{"compound": "EuO", "space_group": "Fm-3m", "method": "r2SCAN", "speed of sound for longitudinal waves [km s⁻¹]": 4.71, "transverse elastic wave velocity [km s⁻¹]": 2.75, "Debye temp. [K]": 358, "lab value": "Debye temperature 350 K (single crystal, from elastic constants, from ultrasonic elastic constants at 78 K)"}
{"compound": "chalcopyrite zinc tin diarsenide", "space_group": "I-42d, tetragonal", "method": "revPBE+D3", "speed of sound for longitudinal waves [km s⁻¹]": 4.32, "transverse elastic wave velocity [km s⁻¹]": 2.38, "Debye temp. [K]": 268, "lab value": "transverse speed of sound 2.49 km/s, Debye temperature 271 K (chalcopyrite, calorimetric, 0 K value, low-temperature specific heat)"}